Ni$_{3}$Sn intermetallic (space group #139), -2% biaxial strain in the (110) plane | PET-MAD-S 1.6 (machine-learned potential) | mean atomic volume 12.3 Å3/atom [measured: unstrained Ni3Sn (Fm-3m): volume = 13.37 Å³/atom (diffraction)]
Al$_{3}$Au$_{2}$CuHfTi$_{2}$ (space group #38) | DFT (PBEsol) | mean atomic volume 16.4 Å3/atom
antiperovskite AlCGd$_{3}$, -2.4% biaxial strain in the (001) plane | PBEsol+U | mean atomic volume 22.7 Å3/atom
Ni$_{3}$Sn$_{4}$ intermetallic (space group #12), at 5 GPa | DFT-LDA | mean atomic volume 16.3 Å3/atom [measured: Ni3Sn4 (C2/m) at ambient pressure: volume = 17.86 Å³/atom (diffraction)]
Ag$_{2}$Rb$_{2}$SeTe (space group #187) | AM05 | mean atomic volume 31.4 Å3/atom
Mo3Al2 (space group P4/mbm) | r2SCAN+rVV10 | mean atomic volume 15.1 Å3/atom
Cl$_{4}$GaSeTa (space group #5), -1% uniaxial strain along [100] | r2SCAN+rVV10 | mean atomic volume 26.1 Å3/atom
yttrium zirconium phosphide YZrP$_{2}$ (space group #166) | rMS-RPBEl | mean atomic volume 20.5 Å3/atom
MgRh$_{2}$Zn intermetallic (space group #225) | r2SCAN+SOC | mean atomic volume 13.9 Å3/atom
TaWNb$_{8}$ intermetallic (space group #2) | r2SCAN meta-GGA | mean atomic volume 17.8 Å3/atom
Hf$_{2}$WIn intermetallic (space group #123) | r2SCAN meta-GGA | mean atomic volume 20.0 Å3/atom
TiRu$_{5}$ intermetallic (space group #189) | DFT (PBEsol) | mean atomic volume 13.6 Å3/atom